* AuCTi2 (R3m): PBEsol C13 106.8 GPa, C33 312.7 GPa, C44 56.87 GPa, free-carrier plasma energy averaged over all directions 3.246 eV, Drude ħω_p (ab-plane component) 3.523 eV, free-carrier plasma energy in the c direction 2.606 eV
* rocksalt MgSe, +3.6% uniaxial strain parallel to [001]: LDA strain energy 8.268 meV atom⁻¹, stress along the uniaxial loading direction (positive for tension) 3.552 GPa
* La2AgC (R-3m): MACE-MPA-0 (machine-learned potential) C44 22.31 GPa, Hill-averaged Poisson ratio 0.320, polycrystalline longitudinal elastic wave velocity vl 3.105 km s⁻¹, aggregate shear-wave velocity VS 1.599 km s⁻¹, θD from elastic constants 182.4 K
* NRe3 (P-6m2): HSE06 lowest q = 0 optical phonon frequency ν_opt (minus sign if imaginary) 133.3 1/cm
* C6Si5Ti (P3m1): PET-OMat-S (machine-learned potential) lowest q = 0 optical phonon frequency ν_opt (minus sign if imaginary) 96.91 1/cm, average lattice thermal conductivity at 300 K 119.9 W/mK, basal-plane (⊥ c) lattice thermal conductivity at T = 300 K 160.2 W/mK, c-axis lattice thermal conductivity at 300 K 39.32 W/mK, mean phonon thermal conductivity κph at 300 K, excluding phonon-isotope scattering 134.1 W/mK
* At3Cs2K (P-3m1): r2SCAN+SOC volume 58.0 Å³ per atom
* LaNi4Si (Cmmm): HSE06 volume 14.1 Å³ per atom
* BeCdPbS4Zn (I-4): HSE06 density 4.873 g/cm3, mean nearest-neighbor separation 2.296 Å, length of lattice vector a 5.936 Å, c 10.10 Å, mean bond length at the Zn site for 4-fold coordination 2.374 Å, mean bond length at the Cd site for 4-fold coordination 2.571 Å
* MgO4Ti2 (Fd-3m), +2% uniaxial strain parallel to [001]: vdW-DF-C09 density of electronic states g(E) within roughly 0.4 eV on either side of the Fermi level 0.595 states/eV per atom, strain energy 1.621 meV atom⁻¹, stress along the uniaxial loading direction (positive for tension) 2.386 GPa
* HfTa (Fd-3m), constrained to the HfW lattice: HSE06 (remark: without LO-TO splitting) highest-frequency Γ mode without LO–TO splitting 160 1/cm
* InTi3 (I4/mmm), +2% uniaxial strain parallel to [001]: rSCAN theoretical band-gap energy 0.00 eV
* Ba2Bi2O5 (P4/mmm): PBEsol formation energy -1.94 eV per atom
* Pb4S3Se2Zn (I4mm): PBEsol (remark: doubtful: the gap is so narrow that the bands may be inverted) electron band mass 0.22 m₀
* Ag2GeHgS2Se2 (Fmm2): MVS (remark: doubtful) hole conductivity effective mass (directional harmonic mean) 0.798 m₀
* FHfN (R-3m): r2SCAN electron band mass 0.95 m₀
* Ag2Pd2SbSn (P4mm): HSE06 (remark: without LO-TO splitting) highest-frequency Γ mode without LO–TO splitting 164 1/cm
* AgAsIn2S2 (I-4m2): PBEsol volume 25.3 Å³ per atom
* TeZn (P6_422), under biaxial strain of +1.2% in the (11-20) plane: LDA (remark: without LO-TO splitting) highest-frequency Γ mode without LO–TO splitting 201 1/cm [observed: unstrained TeZn (F-43m): highest zone-centre phonon 176.8 cm⁻¹ (inelastic neutron scattering at room temperature)]
* MnRh2Al (Fm-3m): optB88-vdW lowest q = 0 optical phonon frequency ν_opt (minus sign if imaginary) 188.8 1/cm
* antiperovskite La3InO (Pm-3m): r2SCAN length of lattice vector a 5.086 Å, density 6.912 g/cm3, mean nearest-neighbor separation 2.754 Å, minimum first-shell distance around O 2.543 Å, longest O–X distance (X = first-shell neighbor) 2.543 Å [observed: a = 5.072 Å (X-ray powder diffraction)]
* CaCdTe4Zn2 (P-4m2): r2SCAN electron band mass 0.15 m₀
* Pb2S3Tl2 (C2/m), (001)-plane biaxial strain: +2%, cell clamped out of plane: BEEF-vdW strain energy 4.621 meV atom⁻¹, mean in-plane stress (negative in compression) 1.157 GPa
* CHfN3Ti3 (P4mm): r2SCAN+SOC density of electronic states g(E) within roughly 0.2 eV on either side of the Fermi level 0.342 states/eV per atom
* β-CN2Sr, at 4 GPa: TPSS electron band mass 0.58 m₀